[r²SCAN] tetragonal ordered Ti₀.₂Zr₀.₈ (I4/m): room-temperature resistivity = 66.8 uOhm cm
[PBEsol+DMFT] orthorhombic SrNiIn₃ (Fmm2): largest paramagnetic-state d-shell local moment at long times = 0.068 Bohr magnetons, largest instantaneous d-shell magnetic moment = 0.943 Bohr magnetons, quasiparticle mass enhancement = 1.126
[vdW-DF-C09] AgCuAl4 (P3m1) (remark: doubtful): density of electronic states g(E) within roughly 0.2 eV on either side of the Fermi level = 0.320 states/eV per atom
[LDA] BaSrSn (F-43m): lowest optical phonon frequency at Γ (imaginary shown as negative) = 95.09 cm-1
[GGA-PBEsol] orthorhombic PbSi₂CGe₂ (Imm2), lattice fixed to that of SnSi₂CGe₂ (remark: without LO-TO splitting): highest Γ-point phonon frequency = 531 cm-1
[HSE] monoclinic Ag₂Cd₂I₅Cl (Cm): calculated band gap Eg = 2.77 eV
[WC] tetragonal AuCu₄ (I4/m) (remark: without LO-TO splitting): highest Γ-point phonon frequency = 226 cm-1
[PET-OMAD-S (machine-learned potential)] orthorhombic Pd₃In (Pmm2): cell volume per atom = 15.7 Å³/atom
[GGA-PBEsol] trigonal Pt₂CuGa₂ (P3̄m1): density of electronic states g(E) within roughly 0.2 eV on either side of the Fermi level = 0.379 states/eV per atom, GH = 31.81 GPa, Hill-averaged Young's modulus = 89.64 GPa, elastic tensor component C11 = 205.8 GPa, elastic tensor component C12 = 141.7 GPa, elastic tensor component C13 = 130.4 GPa
[r²SCAN] Mg2Zn4S2Te3Se (C2): cell volume per atom = 25.6 Å³/atom
[r²SCAN] Sn4ZnTe5 (I4): lowest optical phonon frequency at Γ (imaginary shown as negative) = 13.04 cm-1
[HSE] monoclinic Sr₂La₂O₂Te₃ (C2/m): cell volume per atom = 29.8 Å³/atom
[MACE-MPA-0 (machine-learned potential)] Y3SbBi2 (P-3m1): cell volume per atom = 31.3 Å³/atom
[rVV10] tetragonal YZnGa₃ (I4mm): density of electronic states g(E) within roughly 0.2 eV on either side of the Fermi level = 0.248 states/eV per atom
[LAK] orthorhombic Zr₂MgIn (Pmmm), lattice fixed to that of Zr₂ZnIn: density of electronic states g(E) within roughly 0.2 eV on either side of the Fermi level = 0.697 states/eV per atom, mean magnitude of the group velocity on the Fermi surface = 3.201 10⁵ m/s
[optB88-vdW] tetragonal HfTiMoZn (P4mm): cell volume per atom = 17.2 Å³/atom
[GGA-PBEsol] rhombohedral Na₂SnTeO₆ (R3) (remark: without LO-TO splitting): highest Γ-point phonon frequency = 651 cm-1
[HSE06+D3(BJ)] trigonal HfSSe (P3̄m1): lowest optical phonon frequency at Γ (imaginary shown as negative) = 27.75 cm-1
[r²SCAN+rVV10] cubic NiSi₂ (Fm3̄m), +1% axial strain in the [110] direction: cell volume per atom = 13.0 Å³/atom; vs measured: unstrained NiSi2 (Fm-3m): volume 13.17 Å³/atom (diffraction)
[LDA] PtNi3Al4 (Cmmm): cell volume per atom = 12.1 Å³/atom
[MACE-MPA-0 (machine-learned potential)] triclinic Ta₃NbAs₄O₄ (P1): cell volume per atom = 16.0 Å³/atom
[MACE-MPA-0 (machine-learned potential)] orthorhombic Fe₅Ga (Cmmm): cell volume per atom = 12.2 Å³/atom
[r²SCAN] rhombohedral AuGaS₂ (R3̄m): cell volume per atom = 20.1 Å³/atom
[rev-vdW-DF2] trigonal Ag₂SnSTe₂ (P3m1): ΔEf = -0.18 eV per atom
[MS-B86bl] tetragonal NbPd (P4/nmm): ΔEf = -0.32 eV per atom
[PBEsol+SOC] orthorhombic RuCuAl (Cmcm): calculated band gap Eg = 0.00 eV
[HSE] 3R-MoTe2 (R3m) (remark: doubtful: it includes the strain energy of another functional's geometry): energy difference ΔE with respect to the trigonal prismatic 2H phase = 3.49 meV atom⁻¹
[DD-r²SCANH] In2SeS (Cm), -1% uniaxial strain along [010]: calculated band gap Eg = 2.01 eV
[DD-PBE0] rhombohedral Sr₄N₂HBr (R3̄m): calculated Eg^dir = 3.339 eV
[GGA-PBEsol] triclinic Ag₂HgBr₂I₂ (P1): ΔEf = -0.45 eV per atom
[GGA-PBEsol] tetragonal ScRu₂P₂ (I4/mmm): K0 = 203 GPa
[r²SCAN] tetragonal CaFeMnGe₂ (I4̄m2): density of electronic states g(E) within roughly 0.2 eV on either side of the Fermi level = 0.629 states/eV per atom, spin polarization around the Fermi energy = -19.04 %, highest spin magnetic moment among all atomic sites = 3.519 Bohr magnetons